DFT results

Task: estimate the r²SCAN+rVV10 result for Sr2LaN2 [P-3m1].
Answer: volume per atom 24.7 Å3/atom

Q: What does GGA-PBEsol give for PSbZr2 [P63/mmc, hexagonal]?
A: The electron-phonon resistivity at room temperature along the direction of highest conductivity is 26.43 μΩ-cm, the ρ_max/ρ_min over crystal directions is 1.00, the Ziman resistivity ρe-ph at T = 77 K is 3.37 μΩ-cm, the phonon-limited (1/ρ)(dρ/dT) at room temperature is 0.38 % per K, the electron mean free time in the Drude model at room temperature is 30.4 fs and the plasma frequency (PBEsol) is 2.47 eV.

Q: What does r²SCAN give for CaRh6Si3B [P-6m2]?
A: The mass density is 8.26 g/cm³, the energy above the convex hull of competing phases is 113 meV/atom, the atomisation energy per atom is 5.74 eV per atom and the total density of states (TDOS) at EF is 0.39 per eV per atom.

Q: What does r²SCAN+rVV10 give for BBe2F2NaO3 [Cc, monoclinic]?
A: The lowest zone-center optical phonon frequency is 50 cm-1 and the highest zone-centre vibrational frequency including the LO shift is 1444 cm-1.

Task: estimate the r²SCAN result for NaSrRh4B4 [F222].
Answer: mass density 6.46 g/cm³, energy above the convex hull of competing phases -2 meV/atom, atomisation energy per atom 5.43 eV per atom and total density of states (TDOS) at EF 0.21 per eV per atom

Task: estimate the r²SCAN+rVV10 result for Al4CrO5(OH)5 [Cmc21].
Answer: mass density 3.33 g/cm³, energy above the convex hull of competing phases 20 meV/atom and atomisation energy per atom 5.36 eV per atom

Q: What does HSE06+D3 give for Ag2CO3 [P21/m, monoclinic]?
A: The calculated direct gap Eg^dir is 2.77 eV, the mass density is 6.16 g/cm³ and the energy above the convex hull of competing phases is -80 meV/atom.
When Ag2CO3 (P21/m) is measured, the density is 6.077 g/cm³ (monoclinic, 293 K).

Q: What does r²SCAN give for Ba3Bi3Pt2 [Cm, monoclinic]?
A: The calculated bandgap is 0.00 eV.

Q: What does r²SCAN+rVV10 give for PdS2Se2Zr [R-3m, rhombohedral] (NM calculation)?
A: The rigidity modulus is 21.6 GPa and the E-modulus is 54.4 GPa.

Q: What does GW (G₀W₀@r²SCAN) give for orthorhombic HfO3Sr [Pnma, orthorhombic]?
A: The calculated bandgap is 6.52 eV.
In experiments on HfO3Sr (Pnma), the band gap is 6.1 eV (film, spectroscopic ellipsometry).

Q: What does r²SCAN give for AuHMn2 [I-4m2, tetragonal]?
A: The magnetic moment per atom is 0.00 μ_B/atom.

Task: estimate the r²SCAN result for PdScSn [P-62c, hexagonal].
Answer: volume per atom 19.4 Å3/atom

Task: estimate the r²SCAN+rVV10 result for 1T-RhTe2.
Answer: mass density 8.22 g/cm³, energy above the convex hull of competing phases 37 meV/atom, atomisation energy per atom 4.02 eV per atom and total density of states (TDOS) at EF 0.54 per eV per atom
When RhTe2 (P-3m1) is measured, the density is 8.26 g/cm³ (X-ray density).

Task: estimate the r²SCAN+U result for LiMnF3 [R3c].
Answer: mass density 3.60 g/cm³ and energy above the convex hull of competing phases 18 meV/atom

Q: What does r²SCAN+rVV10 give for As4CdMgSi2 [P2221, orthorhombic]?
A: The volume per atom is 23.4 Å3/atom.

Task: estimate the r²SCAN+rVV10 result for Au2Cs2P2S6 [C2/m, monoclinic].
Answer: mass density 4.67 g/cm³, energy above the convex hull of competing phases -20 meV/atom and atomisation energy per atom 3.62 eV per atom

Q: What does r²SCAN+rVV10 give for As2InRb3 [R-3m, rhombohedral]?
A: The mass density is 3.46 g/cm³, the energy above the convex hull of competing phases is 42 meV/atom and the atomisation energy per atom is 2.37 eV per atom.

Q: What does r²SCAN give for Pd9Al16 [Fm-3m]?
A: The median-to-maximum ratio of the plasma frequencies along the three principal axes is 1.

Q: What does HSE give for BaCu3InS4 [Ama2, orthorhombic]?
A: The calculated direct gap Eg^dir is 2.01 eV, the mass density is 4.93 g/cm³ and the energy above the convex hull of competing phases is 2 meV/atom.
When it is measured, the band gap is 2.02 eV (UV-vis diffuse reflectance).

Task: estimate the r²SCAN result for Ba2LaO6V [Cmc21, orthorhombic].
Answer: calculated bandgap 3.17 eV

Q: What does PET-OMAD, Reuss's bound at 300 K (on a structure that the potential relaxed and DFT didn't) give for Zr2MoAl [Fm-3m]?
A: The MLFF Reuss bound on the bulk modulus at room temperature is 125 GPa.

Q: What does phonons alone in PBEsol, at 300 K give for Li2PtF [R-3m]?
A: The electron mean free path λ (300 K) is 22.8 nm.

Task: estimate the r²SCAN result for Cl2NbO2Rb [Amm2, orthorhombic].
Answer: magnetic moment per atom 0.00 μ_B/atom

Q: What does r²SCAN+rVV10 give for As2LiNaSe4 [Pc, monoclinic]?
A: The enthalpy of formation is -0.64 eV per atom.

Task: estimate the r²SCAN result for LaMgZn [P-62m, hexagonal].
Answer: enthalpy of formation -0.28 eV per atom

Q: What does PBEsol, harmonic give for CoO3Pr [R-3c, rhombohedral]?
A: The minimum PBEsol ω_opt at Γ (< 0 if imaginary) is 99 cm-1, the highest Γ-point phonon frequency without LO-TO splitting (PBEsol) is 632 cm-1, the minimum phonon wavenumber over wave vectors that double the unit cell (DFT-PBEsol, negative when imaginary) is 83 cm-1, the largest imaginary phonon frequency from PBEsol (shown as negative, 0 if none) is 0 cm-1, the PBEsol highest phonon frequency ω_max is 632 cm-1 and the PBEsol mean phonon frequency ⟨ω⟩ is 325 cm-1.

Task: estimate the r²SCAN result for GaO8RbSe2 [P321, trigonal].
Answer: high-frequency relative permittivity 2.76, lowest zone-center optical phonon frequency -71 cm-1 and highest zone-centre vibrational frequency including the LO shift 976 cm-1

Task: estimate the GGA-PBEsol result for GeIrLa [I41md, tetragonal].
Answer: Allen–Dynes logarithmic average frequency 7.6 meV, intrinsic London penetration depth 109 nm, clean-limit coherence length 128 nm, superconducting gap variation over the Fermi surface 66 % and λ⟨ω²⟩ 69 meV²

Q: What does r²SCAN give for RuSc2Zn [Fm-3m, cubic]?
A: The enthalpy of formation is -0.52 eV per atom.

Q: What does r²SCAN+rVV10 give for KInTe2 [I4/mcm]?
A: The magnetic moment per atom is 0.00 μ_B/atom.

Q: What does r²SCAN+rVV10, from the optical spectrum give for F2O2Re [P4/mmm, tetragonal]?
A: The conduction-electron plasma energy is 3.57 eV.

Task: estimate the phonons alone in PBEsol, at 300 K result for Al3TcTh2 [R-3m, rhombohedral].
Answer: electron mean free path λ (300 K) 5.6 nm